* tin carbide [P6_3mc, No. 186]: PET-MAD-S 1.6 (machine-learned potential) atomic volume 16.1 Å3/atom
* GeSi [Imm2, No. 44]: PET-OMAD-S (machine-learned potential) atomic volume 21.2 Å3/atom
* AlB2GaN4 [Cm, No. 8], -3% biaxial strain in the (100) plane: r2SCAN+D3(BJ) atomic volume 7.9 Å3/atom
* Al3Cu4 [C2/m, No. 12], +2% biaxial strain in the (001) plane: DFT-PBEsol atomic volume 12.9 Å3/atom
* Ge5Pb [C2/m, No. 12], -1.5% uniaxial strain along [100]: WC atomic volume 25.9 Å3/atom
* Ta3Nb3Pb2 [R32], +1.2% biaxial strain in the (0001) plane: DFT-PBE atomic volume 19.5 Å3/atom
* HfO8Ti2Zr [I-4m2, No. 119]: RPBE+U atomic volume 12.9 Å3/atom
* magnesium telluride [P6_3mc, No. 186]: DFT-PBEsol atomic volume 33.4 Å3/atom
* MoB2 [P63/mmc], at 8 GPa: PW91 atomic volume 9.0 Å3/atom [observed: MoB2 (P6/mmm) at ambient pressure: volume 8.14 Å³/atom (diffraction)]
* N3Ta5V [Cm, No. 8]: PET-OMAD-S (machine-learned potential) atomic volume 12.7 Å3/atom
* Ge3Sn [P3m1, No. 156]: rSCAN atomic volume 25.9 Å3/atom
* O2Sc2Te [I4/mmm, No. 139], +2% uniaxial strain along [001]: PET-OMAD-S (machine-learned potential) atomic volume 15.9 Å3/atom
* NiPtSi2 [Pmn2_1, No. 31], -0.5% uniaxial strain along [010]: DFT-PBEsol atomic volume 13.4 Å3/atom
* WZ indium phosphide: DFT-PBE atomic volume 26.4 Å3/atom [observed: InP (F-43m): volume 25.03 Å³/atom (diffraction)]
* h-BN [P63/mmc]: DFT (LDA) atomic volume 8.7 Å3/atom [observed: volume 9.04 Å³/atom (diffraction)]
* ZrAl [P4/mmm]: revTPSS atomic volume 18.9 Å3/atom